Crystal	Space group	System	Functional	Remark	Result	expt.
BaSrAu4	-	film with its surfaces parallel to the (100) planes, about 7 Å thick ({11-20} on the underlying hexagonal axes)	HSE06	-	calculated band gap 0.0 eV	-
Ta2Nb2Ir5	Immm	-	r²SCAN	doubtful: the cells may differ in a second way, such as a distortion that only some of them made, so their differences needn't come from the stated change	density of states within about 0.4 eV of the Fermi level 0.547 states/eV per atom; energy of mixing from Ta4Ir5 and Nb4Ir5 in the I4/mmm structure -3.362 meV/atom	-
Ca2Cu4Si3P	P4mm	C substituting for P, 1 in 4	HSE06	-	substitution energy 3.4 eV	-
CoNi3In12	Amm2	-	r²SCAN	-	volume 21 Å³/atom	-
Ga3PAs2	C222	-	mTASK	-	calculated widest gap near the Fermi level 2.070 eV; calculated gap between filled and empty levels 2.070 eV	-
MgCd3STe3	P3m1	-	LDA	-	calculated smallest direct gap 0.575 eV	-
(10-10) Ru5Ni surface	R32	4.0 Å film	BEEF-vdW	doubtful: it includes the strain energy of another functional's geometry	surface energy 3.0 J/m2	-
(100) Gd2BiO2 surface	I4/mmm	7.7 Å film	r²SCAN	-	calculated band gap 0.0 eV	-
(110) VTaNbC3 surface	I4mm	4.4 Å film	GGA-PBEsol	-	density of states within about 0.2 eV of the Fermi level 0.451 states/eV per atom	-
NaPdPS4	Fmmm	neutral P(S) center, 28-atom cell	MS2	-	net spin moment of the cell 1 μB; largest spin moment on one atom 0.275 μB	-
TiTaC2	P4mm	Pb(Ta) center (site 1 of 3), 1 in 12	HSE12s	-	density of states within about 0.4 eV of the Fermi level 0.217 states/eV per atom	-
L12 Pt3Sn	Pm-3m	-	HISS	-	density of states within about 0.4 eV of the Fermi level 0.234 states/eV per atom	-
Pd2Cu	I4/mmm	(101) surface, 13.2 Å film	HISS	-	density of states within about 0.2 eV of the Fermi level 0.407 states/eV per atom	-
Hg3Zn2Te5	R3m	(11-20) surface, 9.0 Å film	HSE06	-	surface energy 0.1 J/m2	-
uranyl difluoride	-	H(F) center in a sheet, 1 in 14	PBEsol+U	-	electron affinity 5.0 eV	-
Ti5WRu6	Immm	-	r²SCAN	-	volume 14 Å³/atom	-
CoPt3CuNi3	C2	-	r²SCAN	-	mean distance from Ni to its 12 nearest neighbours 2.619 Å; mean distance from Cu to its 12 nearest neighbours 2.622 Å	-
(010) Cd2HgZn2S5 surface	Cm	4.0 Å film	HSE06	-	electron affinity 3.5 eV	-
(100) In2BSb3 surface	I-4m2	4.2 Å film	HSE06	-	calculated smallest direct gap 0.611 eV	-
Be17Zr2	R-3m	Na(Zr) center, 1 in 4	r²SCAN	-	lattice constant a 7.535 Å; lattice constant c 11.01 Å; mean distance from the doped site to its 19 nearest neighbours 2.809 Å; change in volume per atom 0.981 %	-
GdIr2Si2	I4/mmm	-	r²SCAN	not the ground state	net magnetic moment 1.4 μB/atom	-
BaCaMnTe3	Cmcm	Sb substituting for Te (6-fold site), 1 in 18	r²SCAN	not the ground state	lattice constant a 4.589 Å; lattice constant b 15.16 Å; lattice constant c 11.80 Å; mean distance from the doped site to its 6 nearest neighbours 3.125 Å; change in volume per atom -0.394 %	-
(001) LaNiGe2 surface	Cmcm	6.3 Å film	HSE06	-	calculated band gap 0.0 eV	-
Ti3Al7	C2/m	-	GGA-PBEsol	-	density of states within about 0.2 eV of the Fermi level 0.479 states/eV per atom	-
AgInSe2O8	C2/m	neutral Se(i) center, 36-atom cell	GW (G₀W₀@r2SCAN)	-	calculated widest gap near the Fermi level 3.524 eV; calculated gap between filled and empty levels 3.524 eV	-
Sc2Pt3CuSi4	P-4m2	neutral Sc-on-Pt antisite (5-fold site), 40-atom cell, from the pure elements	PET-OMat-S (machine-learned potential)	-	formation energy 3.2 eV	-
V3W2Al	P4/mmm	Si(Al) center, 1 in 4	r²SCAN	-	lattice constant a 3.127 Å; lattice constant c 8.752 Å; mean distance from the doped site to its 14 nearest neighbours 2.796 Å; change in volume per atom -1.018 %	-
La6CuSe5	C2/m	-	HSEsol	-	calculated band gap 0.0 eV	-
W2SeTe3	P21/m	-	GW (G₀W₀@PBEsol)	-	calculated smallest direct gap 1.165 eV	-
tin monoselenide	P21/m	two-dimensional structure, 1 layer	HISS	doubtful: the cells may differ in a second way, such as a distortion that only some of them made, so their differences needn't come from the stated change	calculated band gap 1.6 eV	SnSe (alpha phase, Pnma): band gap = 1.4 eV (few layers, film, 6 layers, 4.2 K, scanning tunneling spectroscopy)
Ba2ZnO3	C2/c	Mn(Zn) center, 1 in 4	GGA-PBEsol	-	calculated widest gap near the Fermi level 1.277 eV; calculated gap between filled and empty levels 1.277 eV	-
YRh2GaSi	P4/nmm	-	HISS	-	calculated band gap 0.0 eV	-